Computed values

trigonal KAgZrF6 (P312, No. 149), pressure: 20 GPa | SCAN+rVV10 | volume per atom: 12.3 Å^3/atom
cubic Au3VTe4 (P-43m, No. 215) | r²SCAN | ΔEf: -0.20 eV per atom
tetragonal LuZr3 (P4/mmm, No. 123) | vdW-DF-cx | volume per atom: 23.5 Å^3/atom
tetragonal TaAu (P4/nmm, No. 129), +2.4% uniaxial deformation along [100], cell otherwise fixed | EAM (force field) | strain energy per atom: 6.087 meV per atom | uniaxial stress σ (positive in tension): 4.339 GPa
powellite (calcium molybdate), (001) in-plane biaxial strain of +1% | r²SCAN | strain along the (001) plane normal: -0.740 %
orthorhombic PtGe2 (platinum digermanide) (Pnnm, No. 58) | r²SCAN | length of lattice vector a: 5.763 Å | unit-cell parameter b: 6.218 Å | cell length c: 2.970 Å | ρ: 10.62 g/cc | mean distance to the closest neighbouring atom: 2.506 Å; vs lab value: a = 5.779, b = 6.197, c = 2.914 Å (diffraction, on the paper's own axes)
rhombohedral H4GeNCl3 (R3, No. 146), pressure: 2 GPa | HSE06+D3 | ΔV/V0: -15.15 %
monoclinic KRbSrCd2S4 (Cm, No. 8) | r²SCAN | ⟨ε∞⟩: 4.067 | n_avg (long-wavelength limit, mean over directions): 2.017
trigonal Ti2CN4 (P-3m1, No. 164) | PBEsol | volume per atom: 10.3 Å^3/atom
TaHfMoP3 (R3) | r²SCAN | ΔEf: -1.00 eV per atom
orthorhombic InGaAl2N4 (Amm2, No. 38), (001) in-plane biaxial strain of -1.5% | r²SCAN | length of lattice vector a: 3.172 Å | unit-cell parameter b: 6.361 Å | cell length c: 9.290 Å | ρ: 5.219 g/cc | mean distance to the closest neighbouring atom: 1.920 Å | shortest In nearest-neighbour distance: 2.086 Å
monoclinic Rb2AuCuSe2 (C2/m, No. 12), uniaxially strained by +1% along [100] | r²SCAN (remark: without LO-TO splitting) | highest Γ-point phonon frequency: 307 cm⁻¹
tetragonal NaAgZnSiTe4 (I-4, No. 82) | PBEsol (remark: doubtful) | direction-averaged hole mass mh (harmonic mean): 0.266 m_0
InAl2N3 (P-3m1), +3% uniaxial strain along [1-100] | B3LYP | calculated Eg: 3.93 eV
tetragonal Nb2Ni3RhAl6 (I4mm, No. 107) | PBEsol | vL (polycrystal): 6.447 km/s | speed of sound (shear waves, polycrystal): 3.355 km/s | Debye temperature (elastic): 469.2 K
Ag3Pt4Zn (I4/mmm) | HSE12s | volume per atom: 15.7 Å^3/atom